DFT results

formula  space group  case  method  remark  result  measured
Cs2SI2Br4  I4/mmm  -  DFT (PBEsol)  -  volume per atom 34.8 Å³ per atom  -
double perovskite Sr2CaIrO6  -  -  MACE-MPA-0 (machine-learned potential)  not the ground state  E_f -2.28 eV per atom  -
Mo2SSe3  Cm  -  HSE06+D3  -  theoretical band gap E_g 1.41 eV  -
ZrNb2C2  Immm  -  PET-MAD-S 1.6 (machine-learned potential)  -  lowest zone-center optical phonon frequency (negative if imaginary) 168.3 cm⁻¹  -
TiRuCu  Cmcm  -  r2SCAN meta-GGA  -  volume per atom 13.6 Å³ per atom  -
ScSb (scandium monoantimonide)  Pm-3m  -  LAK  -  volume per atom 24.4 Å³ per atom  ScSb (Fm-3m): volume 25.14 Å³/atom (diffraction)
C18H10Cl2O2Se2  P-1  at 2 GPa  HSE06+D3  -  volume per atom 10.5 Å³ per atom  -
SrZrN2  R-3m  -  DFT-LDA  -  lowest zone-center optical phonon frequency (negative if imaginary) 112.4 cm⁻¹  -
AlGaS2Se  Cmc21  +1.6% biaxial strain in the (010) plane, other dimensions held  GLLB-SC  -  electron band mass 0.45 m0  -
BaPdSb  P63/mmc  -  DFT (PBEsol)  -  near-Fermi-level density of states (DOS, window half-width ≈ 0.2 eV) 0.874 states/eV per atom  -
Ca2LuAgTe4  P2/m  -  HSE06 hybrid DFT  -  theoretical direct gap E_g,dir 1.659 eV  -
HfVSn2S8  P3m1  under biaxial strain of -0.5% in the (0001) plane  rev-vdW-DF2  -  volume per atom 21.2 Å³ per atom  -
RaCaScBiO6  F-43m  -  HSE06 hybrid DFT  doubtful  directional harmonic mean hole mass ⟨1/m_h*⟩⁻¹ 1.206 m0  -
La5As4Bi  I4/mmm  -3% strain along the [110] axis, no transverse cell relaxation  v2-sregTM  -  reflectance at 589 nm 33.97 %; index of refraction at 589 nm 3.079; k at 589 nm 1.419; index of refraction at 193 nm 1.346; k at 193 nm 2.190  -
RbNa2ReO4  I-4  -  r2SCAN meta-GGA  -  volume per atom 16.7 Å³ per atom  -
SrBi2TiO6  R3  -  TPSSh  -  theoretical band gap E_g 3.76 eV  -